Calculated properties

| Formula | Space group | Case | Functional | Remark | Result | expt. |
|---|---|---|---|---|---|---|
| trüstedtite (Ni3Se4) | - | - | DFT (r2SCAN) | - | net moment 0.1 μB/atom | - |
| LuScVFe3 | R3m | (20-25) surface | DFT (r2SCAN) | - | surface energy 2.0 J/m2 | - |
| Au2RuMoO6 | P21/m | - | DFT (r2SCAN) | - | calculated band gap 0.5 eV | - |
| cubic ordered Sn0.75Ge0.25Te | No. 217 | - | r²SCAN+rVV10 | - | net moment 0.0 μB/atom | - |
| trigonal Au2 In1 Si3 Sn2 | No. 156 | - | DFT (r2SCAN) | - | net moment 0.0 μB/atom | - |
| monoclinic Mo1 Se3 | No. 5 | - | r²SCAN+rVV10 | - | energy of formation -0.5 eV/atom | - |
| monoclinic Al1 Ca3 Sb4 Sc1 | No. 5 | - | DFT (r2SCAN) | - | density 4.02 g/cm³; energy above competing phases 81 meV/atom; cohesive energy 3.64 eV/atom | - |
| FeZrF7 | P21/c | - | r²SCAN+U+rVV10 | - | net moment 0.0 μB/atom | - |
| monoclinic Cu2 O4 Zn3 | No. 7 | - | DFT (r2SCAN) | - | volume 12 Å³/atom | - |
| monoclinic Ba1 O5 Sn1 Zr1 | No. 8 | - | DFT (r2SCAN) | - | net moment 0.0 μB/atom | - |
| monoclinic Ca1 Hf2 Mn1 Se6 | No. 5 | - | DFT (r2SCAN) | - | density 5.86 g/cm³; energy above competing phases 30 meV/atom; cohesive energy 4.88 eV/atom | - |
| Fe2P-type BaCl2 | - | - | a fit to the RPA's screening (on r²SCAN's bands) | - | inverse range of the screening 1.30 Å⁻¹ | - |
| NbMoMn3P5 | P63mc | - | r²SCAN+rVV10 | - | volume 14 Å³/atom | - |
| orthorhombic Cl3 Cu1 K1 | No. 63 | - | hybrid DFT (HSE06) | - | mean altermagnetic splitting in HSE06 0.012 eV | - |
| orthorhombic Ga1 Ti1 V5 Zn1 | No. 65 | - | DFT (r2SCAN) | - | net moment 0.0 μB/atom | - |
| rhombohedral Cl1 S3 Sn2 Y1 | No. 160 | - | r²SCAN+rVV10 | - | density 4.08 g/cm³; cohesive energy 4.33 eV/atom | - |
| C15 YNi2 (111) surface | - | no spin | DFT (r2SCAN) | perhaps lowered by a distortion | surface energy 1.6 J/m2 | - |
| trigonal Ni1 Pd9 Sn2 | No. 164 | double counting: fixed, bands: r2scan, kelvin: 600 | r²SCAN+DMFT at 600 K with a fixed double counting | - | magnetic ions' share of the states at the poorer edge of the gap by DMFT, taken as 0 if there is no gap or a wide band sets it 0.00 % | - |
| triclinic Mo19 O49 | No. 1 | - | r²SCAN+U | - | volume 18 Å³/atom | - |
| tetragonal Ce1 Co1 N1 P1 | No. 129 | - | r²SCAN+rVV10 | - | energy of formation -1.3 eV/atom | - |
| rhombohedral ordered CoGe0.25Si0.75 | No. 146 | - | DFT (r2SCAN) | - | energy of formation -0.3 eV/atom | - |
| cubic Ni8 Ru8 Sc6 Si7 (211) surface | No. 225 | no spin | DFT (r2SCAN) | - | surface energy 2.3 J/m2 | - |
| LiAg2VO4 | Pmn21 | (110) surface | DFT (r2SCAN) | - | ionization energy 5.5 eV | - |
| monoclinic Cr1 Nd1 O6 Ru1 Sr1 | No. 4 | - | DFT (r2SCAN) | - | volume 12 Å³/atom | - |
| monoclinic Sc2 Se5 Si1 | No. 12 | - | r²SCAN+rVV10 | - | density 4.24 g/cm³; energy above competing phases 9 meV/atom; cohesive energy 4.76 eV/atom | - |
| tetragonal Au1 Hf1 Ti1 W1 | No. 129 | - | DFT (r2SCAN) | - | shear modulus 48 GPa | - |
| orthorhombic B8 Ga4 La1 Nb6 | No. 65 | no spin | DFT (r2SCAN) | - | density 6.68 g/cm³; cohesive energy 6.05 eV/atom; states at Fermi level 0.376 per eV per atom | - |
| Tl2HgCd3Te5 | Cm | - | r²SCAN+rVV10 | - | bulk modulus 36 GPa | - |
| orthorhombic B1 Mn1 O4 Pb1 | No. 62 | - | r²SCAN+U+rVV10 | - | volume 12 Å³/atom | volume = 12.30 Å³/atom (299 K, diffraction) |
| Ga2IrO6 | P42/mnm | - | DFT (r2SCAN) | - | volume 10 Å³/atom | - |
| AlOBr | Pca21 | (010) surface | r²SCAN+rVV10 | - | surface energy 0.1 J/m2 | - |
| SrTi4V3O12 | C2/m | - | r²SCAN+U | - | energy of formation -3.0 eV/atom | - |